Calculated properties

B2 RuAl in Pm-3m, -2.25% biaxial strain in the (111) plane by DFT (r2SCAN) -> density of states within about 0.2 eV of the Fermi level 0.721 states/eV per atom, mean Fermi velocity 5.957 10⁵ m/s, Drude plasma energy (mean over directions) 8.197 eV, Drude plasma energy (in the basal plane) 8.275 eV, Drude plasma energy (along c) 8.038 eV, resistivity times mean free path, ρλ (mean over directions) 5.488 10⁻¹⁶ Ω m²
LiMgPtSn in #216 by LDA (VWN) -> density of states within about 0.2 eV of the Fermi level 0.272 states/eV per atom, mean Fermi velocity 9.675 10⁵ m/s
Zr4CN3 in #123 by DFT (PBE) -> density of states within about 0.2 eV of the Fermi level 0.314 states/eV per atom
B2 CuZn, at 4 gigapascals by RPBE -> density of states within about 0.2 eV of the Fermi level 0.254 states/eV per atom, mean Fermi velocity 13.42 10⁵ m/s, Drude plasma energy (mean over directions) 9.588 eV, resistivity times mean free path, ρλ (mean over directions) 7.251 10⁻¹⁶ Ω m²
hcp Li in P63/mmc, +3% uniaxial strain along [0001] by DFT (r2SCAN) -> density of states within about 0.2 eV of the Fermi level 0.451 states/eV per atom, mean Fermi velocity 8.625 10⁵ m/s, Drude plasma energy (mean over directions) 6.749 eV, Drude plasma energy (in the basal plane) 6.838 eV, Drude plasma energy (along c) 6.569 eV, resistivity times mean free path, ρλ (mean over directions) 9.992 10⁻¹⁶ Ω m²; vs lab value: unstrained Li (Im-3m): plasma energy 6.4 eV (Drude fit to optical data)
fluorite-type lanthanum dihydride in #225, ε_biax = -1% in the (001) plane by DFT (r2SCAN) -> density of states within about 0.2 eV of the Fermi level 0.302 states/eV per atom, mean Fermi velocity 5.363 10⁵ m/s, Drude plasma energy (mean over directions) 3.996 eV, Drude plasma energy (in the basal plane) 4.033 eV, Drude plasma energy (along c) 3.920 eV, resistivity times mean free path, ρλ (mean over directions) 17.21 10⁻¹⁶ Ω m²; vs lab value: LaH2 (Fm-3m): plasma energy 3.88 eV (film, ellipsometry)
TaMo2N3 in P-62m by WC -> density of states within about 0.2 eV of the Fermi level 0.534 states/eV per atom
α-Sn in Fd-3m, at 2 GPa by DFT (PBE) -> density of states within about 0.2 eV of the Fermi level 0.060 states/eV per atom
ordered Hf0.25Zr0.75N in #187 by DFT (r2SCAN) -> density of states within about 0.2 eV of the Fermi level 0.285 states/eV per atom, shear modulus (Hill average) 161.5 GPa, Young's modulus (Hill average) 402.2 GPa, elastic constant C11 517.1 GPa, elastic constant C12 146.4 GPa, elastic constant C13 121.7 GPa
ScAu2 in #139 by DFT (LDA) -> density of states within about 0.2 eV of the Fermi level 0.346 states/eV per atom, mean Fermi velocity 5.810 10⁵ m/s
α-calcium by DFT (PBE) -> density of states within about 0.2 eV of the Fermi level 1.201 states/eV per atom, mean Fermi velocity 4.123 10⁵ m/s, Drude plasma energy (mean over directions) 4.529 eV, resistivity times mean free path, ρλ (mean over directions) 11.22 10⁻¹⁶ Ω m²
WRuN in #160 by DFT (r2SCAN) -> density of states within about 0.2 eV of the Fermi level 0.477 states/eV per atom, mean Fermi velocity 3.532 10⁵ m/s, Drude plasma energy (mean over directions) 3.914 eV, Drude plasma energy (in the basal plane) 4.286 eV, Drude plasma energy (along c) 3.035 eV, resistivity times mean free path, ρλ (mean over directions) 12.54 10⁻¹⁶ Ω m²
Al in Fm-3m, at 5 GPa by PBE+D4 -> density of states within about 0.2 eV of the Fermi level 0.368 states/eV per atom, mean Fermi velocity 14.69 10⁵ m/s, Drude plasma energy (mean over directions) 12.38 eV, resistivity times mean free path, ρλ (mean over directions) 5.054 10⁻¹⁶ Ω m²; vs lab value: Al (Fm-3m) at ambient pressure: plasma energy 15.1 eV (Drude plasma energy), product of resistivity and mean free path 7.6 10⁻¹⁶ Ω m² (single crystal, by Fuchs' model, residual resistivity against thickness)
rock-salt TaC in Fm-3m, +1% biaxial strain in the (001) plane, other dimensions held by DFT (r2SCAN) -> density of states within about 0.2 eV of the Fermi level 0.311 states/eV per atom, mean Fermi velocity 9.790 10⁵ m/s, Drude plasma energy (mean over directions) 8.317 eV, Drude plasma energy (in the basal plane) 8.309 eV, Drude plasma energy (along c) 8.332 eV, resistivity times mean free path, ρλ (mean over directions) 7.095 10⁻¹⁶ Ω m²; vs lab value: unstrained TaC (Fm-3m): plasma energy 7.9 eV (fit to optical phase data)
NbZrN2 in #187 by DFT (PBEsol) -> density of states within about 0.2 eV of the Fermi level 0.377 states/eV per atom, Drude plasma energy (mean over directions) 4.277 eV, Drude plasma energy (in the basal plane) 3.556 eV, Drude plasma energy (along c) 5.439 eV, resistivity times mean free path, ρλ (mean over directions) 12.88 10⁻¹⁶ Ω m², resistivity times mean free path, ρλ (in the basal plane) 18.26 10⁻¹⁶ Ω m²
hcp Ag in P63/mmc by DFT (r2SCAN) -> density of states within about 0.2 eV of the Fermi level 0.265 states/eV per atom, mean Fermi velocity 14.28 10⁵ m/s, Drude plasma energy (mean over directions) 9.278 eV, Drude plasma energy (in the basal plane) 9.308 eV, Drude plasma energy (along c) 9.218 eV, resistivity times mean free path, ρλ (mean over directions) 8.452 10⁻¹⁶ Ω m²; vs lab value: Ag (Fm-3m): plasma energy 9.1 eV (300 K, infrared Drude fit), plasma energy 9.02 eV (Drude fit to optical data)
RuO2 in P42/mnm, +1% uniaxial strain along [001] by DFT (r2SCAN) -> density of states within about 0.2 eV of the Fermi level 0.473 states/eV per atom, Drude plasma energy (mean over directions) 3.355 eV, Drude plasma energy (in the basal plane) 3.427 eV, Drude plasma energy (along c) 3.205 eV, resistivity times mean free path, ρλ (mean over directions) 14.95 10⁻¹⁶ Ω m², resistivity times mean free path, ρλ (in the basal plane) 14.32 10⁻¹⁶ Ω m²; vs lab value: RuO2 (P42/mnm): plasma energy 3.16 eV (in the basal plane, for light polarised along a, at 10 K and at room temperature, from optical reflectivity, on a single crystal); unstrained RuO2 (P42/mnm): plasma energy 5.22 eV (Drude term of Drude-Lorentz fit, bulk)
ordered Hf0.25Ti0.75C in #123 by DFT (r2SCAN) -> density of states within about 0.2 eV of the Fermi level 0.137 states/eV per atom, shear modulus (Hill average) 190.0 GPa, Young's modulus (Hill average) 455.7 GPa, elastic constant C11 502.4 GPa, elastic constant C12 132.7 GPa, elastic constant C13 118.6 GPa
TiMoCu2 in #187, at the lattice parameters of TiTaCu2 by DFT (PBEsol) -> density of states within about 0.2 eV of the Fermi level 1.048 states/eV per atom, Drude plasma energy (mean over directions) 4.710 eV, Drude plasma energy (in the basal plane) 4.871 eV, Drude plasma energy (along c) 4.373 eV, resistivity times mean free path, ρλ (mean over directions) 8.393 10⁻¹⁶ Ω m², resistivity times mean free path, ρλ (in the basal plane) 7.828 10⁻¹⁶ Ω m²
TiCoCuAl in #99 by PW91 -> density of states within about 0.2 eV of the Fermi level 0.680 states/eV per atom, mean Fermi velocity 2.965 10⁵ m/s, Drude plasma energy (mean over directions) 4.191 eV, Drude plasma energy (in the basal plane) 4.432 eV, Drude plasma energy (along c) 3.660 eV, resistivity times mean free path, ρλ (mean over directions) 11.09 10⁻¹⁶ Ω m²
Ti3MoAl2N2 in P3m1 by DFT (LDA) -> density of states within about 0.2 eV of the Fermi level 0.439 states/eV per atom
potassium metal in #229, at 6 gigapascals by DFT (LDA) -> density of states within about 0.2 eV of the Fermi level 0.743 states/eV per atom, mean Fermi velocity 6.795 10⁵ m/s
B2 SbIn by DFT (LDA) -> density of states within about 0.2 eV of the Fermi level 0.587 states/eV per atom, mean Fermi velocity 11.10 10⁵ m/s
D03 Cu3Al by DFT (PBEsol) -> density of states within about 0.2 eV of the Fermi level 0.266 states/eV per atom, mean Fermi velocity 11.76 10⁵ m/s, Drude plasma energy (mean over directions) 9.142 eV, resistivity times mean free path, ρλ (mean over directions) 7.054 10⁻¹⁶ Ω m²